Crystal; Symmetry; System; lab value; Method; Remark; Result
MnFe2Pt2Ni5; C2/m; Cr_Fe center, 1 in 6; -; DFT (PBEsol); doubtful; "lattice constant a 8.023 Å; lattice constant b 3.633 Å; lattice constant c 8.111 Å; mean distance from the doped site to its 12 nearest neighbours 2.534 Å; change in volume per atom -0.468 %"
Hf4ZrCu; P4/mmm; -; -; r2SCAN meta-GGA; -; "lattice constant a 3.146 Å; lattice constant c 12.46 Å; density 11.70 g/cm³; mean distance to the nearest neighbour 2.963 Å; shortest distance between two atoms 2.821 Å"
MnPbTeO6; P312; F_O center, 16.7% F; -; HSE06 hybrid DFT; not the ground state; "lattice constant a 5.207 Å; lattice constant c 5.427 Å; mean distance from the doped site to its 2 nearest neighbours 2.190 Å; change in volume per atom 6.035 %"
HfZrTi2N4; R-3m; -; -; r2SCAN meta-GGA; -; "lattice constant a 3.125 Å; lattice constant c 30.36 Å"
Ni3Bi2Se2; C2/m; Pd substituting for Ni (site 1 of 3), 1 in 12; -; r2SCAN meta-GGA; -; "lattice constant a 11.32 Å; lattice constant b 8.242 Å; lattice constant c 8.101 Å; mean distance from the doped site to its 2 nearest neighbours 2.440 Å; change in volume per atom 1.293 %"
hexagonal close-packed ruthenium; -; Mg_Ru center, 1 in 36; -; r2SCAN meta-GGA; -; "lattice constant a 2.709 Å; lattice constant c 4.286 Å; mean distance from the doped site to its 12 nearest neighbours 2.725 Å; change in volume per atom 0.520 %"
Hf6FeSe2; P31m; Cl_Se center, 1 in 6; -; r2SCAN meta-GGA; -; "lattice constant a 7.480 Å; lattice constant c 3.448 Å; mean distance from the doped site to its 9 nearest neighbours 2.883 Å; change in volume per atom -0.202 %"
ScTaCo2Bi2; Pmn21; -; -; r2SCAN meta-GGA; -; "lattice constant a 4.310 Å; lattice constant b 8.635 Å; lattice constant c 6.106 Å"
Nb6Si5; C2/c; -; -; r2SCAN meta-GGA; -; "lattice constant a 9.475 Å; lattice constant b 16.79 Å; lattice constant c 5.197 Å"
2H-silicon; -; F_Si center, 1 in 36; -; r2SCAN meta-GGA; -; "lattice constant a 3.814 Å; lattice constant c 6.390 Å; mean distance from the doped site to its 4 nearest neighbours 2.575 Å; change in volume per atom 0.033 %"
K2MoO3S; C2/m; -; -; HSE06 hybrid DFT; -; "lattice constant a 13.04 Å; lattice constant b 6.209 Å; lattice constant c 7.757 Å"
La3RhAu; -; (110) film, about 12 Å thick (on the ordered crystal's own axes); -; DFT (PBEsol); -; "lattice constant a 6.931 Å; lattice constant b 10.58 Å; mean distance to the nearest neighbour 2.790 Å; height between the outermost atoms 10.11 Å"
Sn2GeSi2; C2/m; Sb_Ge center, 1 in 6; -; DFT (PBEsol); -; "lattice constant a 7.249 Å; lattice constant b 4.187 Å; lattice constant c 17.53 Å; mean distance from the doped site to its 4 nearest neighbours 2.743 Å; change in volume per atom 1.553 %"
V2Sn3Se10; C2/m; -; -; r2SCAN+D3(BJ); -; "lattice constant a 13.74 Å; lattice constant b 3.665 Å; lattice constant c 14.51 Å; density 5.679 g/cm³; mean distance to the nearest neighbour 2.578 Å; β of the conventional cell 93.07 °"
wolframite-type nickel molybdate; P2/c; Zr_Ni center, 1 in 4; -; r2SCAN meta-GGA; not the ground state; "lattice constant a 4.687 Å; lattice constant b 5.644 Å; lattice constant c 4.939 Å; mean distance from the doped site to its 6 nearest neighbours 2.095 Å; change in volume per atom 3.804 %"
SrZn4Si3; P4/mmm; -; -; r2SCAN meta-GGA; -; "lattice constant a 4.330 Å; lattice constant c 7.713 Å"
Y2Rh3PdIn2; P3m1; -; -; r2SCAN meta-GGA; -; "lattice constant a 4.512 Å; lattice constant c 8.866 Å"
La5InTe4; I4/m; -; -; r2SCAN meta-GGA; -; "lattice constant a 10.33 Å; lattice constant c 6.513 Å"
HfZr2PtSe8; P2/m; -; -; r2SCAN+D3(BJ); -; "lattice constant a 6.135 Å; lattice constant b 3.767 Å; lattice constant c 12.54 Å"
Heusler VFe2Ga; -; Ge_Ga center, 1 in 8; -; r2SCAN meta-GGA; -; "lattice constant a 5.661 Å; mean distance from the doped site to its 8 nearest neighbours 2.439 Å; change in volume per atom -0.085 %"
Pt2Cu; I4/mmm; -; -; r2SCAN meta-GGA; -; "lattice constant a 2.741 Å; lattice constant c 11.23 Å; density 17.86 g/cm³; mean distance to the nearest neighbour 2.638 Å; shortest distance between two atoms 2.638 Å"
Mg2Cd2STe3; C2; -; -; HSE06 hybrid DFT; -; "lattice constant a 14.11 Å; lattice constant b 6.322 Å; lattice constant c 6.326 Å"
Ruddlesden-Popper strontium orthotitanate; I4/mmm; -; a = 3.884, c = 12.6 Å (K2MgF4 type); HSE06 hybrid DFT; -; "lattice constant a 3.882 Å; lattice constant c 12.54 Å"
β-MgMoO4; C2/m; Mn substituting for Mo (site 2 of 2), 1 in 4; -; r2SCAN meta-GGA; -; "lattice constant a 10.15 Å; lattice constant b 9.293 Å; lattice constant c 6.954 Å; mean distance from the doped site to its 4 nearest neighbours 1.649 Å; change in volume per atom -1.994 %"
Mo3VS7Te; Pm; Sb_S center (site 7 of 7), 1 in 14; -; r2SCAN+D3(BJ); -; "lattice constant a 5.546 Å; lattice constant b 3.216 Å; lattice constant c 12.75 Å; mean distance from the doped site to its 3 nearest neighbours 2.775 Å; change in volume per atom 2.350 %"
Cd6STe5; C222; As substituting for Te (site 1 of 3), 1 in 20; -; r2SCAN meta-GGA; -; "lattice constant a 6.431 Å; lattice constant b 19.20 Å; lattice constant c 6.426 Å; mean distance from the doped site to its 4 nearest neighbours 2.593 Å; change in volume per atom -1.007 %"
Ti10Ga6C; P-31m; -; -; r2SCAN meta-GGA; -; "lattice constant a 7.582 Å; lattice constant c 5.291 Å"
In4P3Sb; P1; Sn_In center (site 1 of 8), 1 in 16; -; r2SCAN meta-GGA; -; "lattice constant a 4.289 Å; lattice constant b 7.494 Å; lattice constant c 14.64 Å; mean distance from the doped site to its 4 nearest neighbours 2.637 Å; change in volume per atom 0.726 %"
gold(I) chloride; I41/amd; -; a = 6.734, c = 8.674 Å (single crystal); HSE06 hybrid DFT; -; "lattice constant a 7.134 Å; lattice constant c 8.991 Å"
alpha-Sr2VO4; I4/mmm; Bi_Sr center, 1 in 10; -; r2SCAN meta-GGA; -; "lattice constant a 3.791 Å; lattice constant c 12.78 Å; mean distance from the doped site to its 9 nearest neighbours 2.622 Å; change in volume per atom 0.388 %"
Ba3SnO; Imma; -; a = 7.676, b = 10.856, c = 7.676 Å (single crystal, 100 K, single-crystal XRD, on the paper's own axes); r2SCAN meta-GGA; -; "lattice constant a 7.731 Å; lattice constant b 10.94 Å; lattice constant c 7.744 Å"
silicon nitride; P1; -; -; HSE06 hybrid DFT; -; "lattice constant a 5.615 Å; lattice constant b 7.746 Å; lattice constant c 7.753 Å"